Simulation summary

Compound, Space group, Case, Functional, Remark, Result, measured
SrPdAs, "Cmcm, No. 63", -, PET-OMAD-S (machine-learned potential), -, cell volume per atom 23.1 Å³/atom, -
Sc5GaN6, "Pmmm, No. 47", -, SevenNet-0 (machine-learned potential), -, minimum optical phonon frequency ω_min at the Γ point (imaginary modes negative) 100.5 cm^-1, -
CoPt8, I4/mmm, "+1.5% biaxial strain in the (001) plane, other dimensions held", HSE03, -, theoretical band-gap energy 0.00 eV, -
ScInGaN3, "P3m1, No. 156", at p = 3 GPa, r²SCAN, -, lattice parameter along the a axis 3.163 Å; c 7.643 Å; mass density 6.809 g/cm³; average nearest-neighbor distance 2.205 Å; shortest center-to-vertex distance in the Ga coordination polyhedron 2.163 Å; longest Ga bond length in the first coordination shell 2.170 Å, -
Zr6WPt, I4/mmm, -, vdW-DF-cx, -, mean density of states in a window of roughly ±0.2 eV centred on EF 1.155 states/eV per atom, -
Na2ZnSnTe4, "I-4, No. 82", -, HISS+SOC, -, cell volume per atom 35.8 Å³/atom, -
Ti4NiAu, "P4/mmm, No. 123", -, r²SCAN, -, mass density 7.875 g/cm³; average nearest-neighbor distance 2.711 Å; lattice parameter along the a axis 2.995 Å; c 10.51 Å; average of the 12 shortest interatomic distances from the Au site 2.898 Å, -
L21 TaCo2Ga, -, "biaxial ε∥ = -3.6%, (001) plane", r²SCAN, -, mean density of states in a window of roughly ±0.2 eV centred on EF 0.193 states/eV per atom; avg. Fermi velocity vF 4.725 10⁵ m/s; near-EF spin polarization 99.65 %; maximum atom-resolved spin moment 1.130 Bohr magnetons; elastic strain energy 30.75 meV atom⁻¹; half-trace of the in-plane stress tensor (compression negative) -10.52 GPa, -
AgGeP, "R3m, No. 160", -, PET-OMAD-S (machine-learned potential), -, enthalpy of formation 0.18 eV/atom, -
TiRuCoGa, F-43m, at 2 GPa, DFT-LDA, -, cell volume per atom 12.4 Å³/atom, -
SiSSe, Cmmm, at 8 GPa, rev-vdW-DF2, -, minimum optical phonon frequency ω_min at the Γ point (imaginary modes negative) 49.41 cm^-1, -
yttrium orthoniobate (YNbO4), "P2/c, No. 13", uniaxial strain ∥ [100]: -1.2%, GGA-PBEsol, -, cell volume per atom 12.0 Å³/atom, unstrained YNbO4 (C2/c): volume 12.36 Å³/atom (diffraction)
cobalt distannide (CoSn2), "I4/mcm, No. 140", uniaxial strain ∥ [100]: +2.4%, r2SCAN+SOC, -, mean density of states in a window of roughly ±0.2 eV centred on EF 0.443 states/eV per atom; elastic strain energy 6.145 meV atom⁻¹; longitudinal stress in uniaxial tension (+) or compression (−) 4.533 GPa, -
MoSi2-type Zr2Pd, I4/mmm, +3% shear strain between [110] and [001], HSE, without LO-TO splitting, ω_max(Γ) 237 cm^-1, -
ScBi2SbS6, "P1, No. 1", uniaxial strain ∥ [001]: +1.2%, PET-OMAD-S (machine-learned potential), -, elastic strain energy 0.495 meV atom⁻¹; longitudinal stress in uniaxial tension (+) or compression (−) 0.538 GPa, -
MgSc2Zn, P4mm, -, GGA-PBEsol, -, minimum optical phonon frequency ω_min at the Γ point (imaginary modes negative) 126.7 cm^-1; basal-plane ρe-ph at 300 K 35.05 uOhm cm; phonon contribution to the c-axis resistivity at 300 K 74.09 uOhm cm; electron-phonon coupling constant λ 0.511; electron MFP at 300 K 3.194 nm, -
Cd2Zn2SeS3, "C2, No. 5", -, GGA-PBEsol, without LO-TO splitting, ω_max(Γ) 311 cm^-1, -
Nb3WS8, "R3m, No. 160", -, rVV10, -, enthalpy of formation -1.10 eV/atom, -
VPd, P4/mmm, -, DFT-LDA, -, elastic stiffness coefficient c13 170.0 GPa; elastic stiffness coefficient c33 380.9 GPa; elastic stiffness coefficient c44 143.8 GPa; Poisson's ratio (Voigt–Reuss–Hill average) 0.299; longitudinal sound speed in the polycrystalline material 6.290 km/s; transverse acoustic velocity vT in polycrystalline form 3.370 km/s, -
BeZnS2, "I-42d, No. 122", -, mBJ, -, directionally averaged hole effective mass (harmonic mean) 0.583 m_0, -
Ge2N2O, "Imm2, No. 44", "biaxial ε∥ = +0.8%, (001) plane", PBEsol on HSE06 bands+SOC, -, directionally averaged electron mobility at 300 K 226.8 cm²/(V s); average electron mobility in the strained plane at 300 K 227.1 cm²/(V s); out-of-plane electron mobility at 300 K under in-plane strain 226.2 cm²/(V s), -
CsNaHgO2, I4mm, -, AM05, -, theoretical minimum vertical band gap 1.689 eV, -
stannite Cu2ZnGeS4, I-42m, -, DFT-LDA, -, enthalpy of formation -0.57 eV/atom, -
MgGa4O7, "C2/c, No. 15", at p = 1.5 GPa, DD-r2SCANH, -, theoretical band-gap energy 6.26 eV, -
VInF3, "Pm-3m, No. 221", -, PBEsol+SOC, -, net magnetic moment μ 0.00 μ_B/atom, -
PF3, Ama2, at 2 GPa, r2SCAN+D3(BJ), -, mass density 2.505 g/cm³; average nearest-neighbor distance 1.581 Å; shortest center-to-vertex distance in the P coordination polyhedron 1.580 Å; longest P bond length in the first coordination shell 1.585 Å, -
TiAs2O6F2, P-3m1, -, SevenNet-l3i5+D3(BJ) (machine-learned potential), -, cell volume per atom 14.4 Å³/atom, -
NbTaV, Imma, -, SevenNet-0 (machine-learned potential), -, cell volume per atom 17.1 Å³/atom, -
Ge4SnSi2C, "Pm, No. 6", -, HSE, -, "mean density of states in a window of roughly ±0.4 eV centred on EF 0.145 states/eV per atom; E_mix (ref. Ge4Si3C and Ge4Sn3C, both Pm) 94.86 meV atom⁻¹", -
ordered TaAs1.25P0.75, "P1, No. 1", -, LAK, doubtful: it includes the strain energy of another functional's geometry, enthalpy of formation -0.49 eV/atom, -
Zn2Hg2SeTe3, "P3m1, No. 156", -, DFT-LDA, -, elastic stiffness coefficient c44 15.94 GPa; Poisson's ratio (Voigt–Reuss–Hill average) 0.338; longitudinal sound speed in the polycrystalline material 3.305 km/s; transverse acoustic velocity vT in polycrystalline form 1.633 km/s; elastic-constant Debye temperature TD 177.4 K, -
LaInGe, "P3m1, No. 156", -, r²SCAN, -, enthalpy of formation -0.74 eV/atom, -